Simulation summary

chalcopyrite ZnSiAs<sub>2</sub> (I-42d); r2SCAN+rVV10, for one domain at 0 K; magnitude of the longitudinal piezoelectric coefficient d<sub>33</sub> along c 0.0 pC/N
MnCo<sub>5</sub>Ga<sub>4</sub> (P4/mmm); r²SCAN; ΔE<sub>f</sub> -0.2 eV/atom
Li2ZnSnSe4 (Pc); r²SCAN; ΔE<sub>f</sub> -1.0 eV/atom
GaGeO<sub>3</sub> (P-31m); evGW0; calculated bandgap energy 5.0 eV
NbTe3 (Cmcm); r2SCAN+rVV10; atomic volume 27 Å³ per atom
Ag<sub>3</sub>TaS<sub>4</sub> (P-43m); r²SCAN; mass density 4.67 g/cm³; ΔE vs. competing phases -20 meV per atom; cohesion energy 4.12 eV/atom
Mg<sub>2</sub>MnSbO<sub>6</sub> (P1); r2SCAN+U; bulk elastic modulus 168 GPa
Sc<sub>3</sub>MgC<sub>4</sub>(112) surface (Immm); r²SCAN; work function φ 3.4 eV
GaVO4 (I-4); r²SCAN; magnetization M 0.0 Bohr magnetons per atom
YVO<sub>2</sub>(SeO<sub>3</sub>)<sub>2</sub> (P2<sub>1</sub>/c); r²SCAN; atomic volume 16 Å³ per atom; vs experiment: YVO2(SeO3)2 (Aem2): volume 12.89 Å³/atom (298 K, diffraction)
InAsTe<sub>3</sub>(11-20) surface (R3m); r2SCAN+rVV10; surface energy γ 0.4 J/m²
Li<sub>2</sub>InAlTe<sub>4</sub> (I-4); G0W0 with spin-orbit coupling; calculated bandgap energy 2.9 eV
CsTlCaO<sub>3</sub> (C2/c); r²SCAN; G-modulus 20 GPa; elastic modulus 55 GPa
CsPd<sub>2</sub>Sb (Pmmn); the Boltzmann equation for a metal (r2SCAN, scaled by Ziman's formula, with PBEsol's spin-orbit correction); phonon contribution to the resistivity at 77 K from Ziman's formula with the r2SCAN functional and any spin-orbit coupling (SOC) correction 4.86 uOhm cm
Sc<sub>2</sub>TeS<sub>2</sub> (Immm); HSE; calculated lowest direct bandgap 2.19 eV; calculated band gap in the presence of spin-orbit coupling 1.56 eV; mass density 3.72 g/cm³; ΔE vs. competing phases 26 meV per atom
Co<sub>3</sub>Sn<sub>4</sub> (C2/m); r2SCAN, from the optical spectrum; Drude plasma energy ħω_p 2.88 eV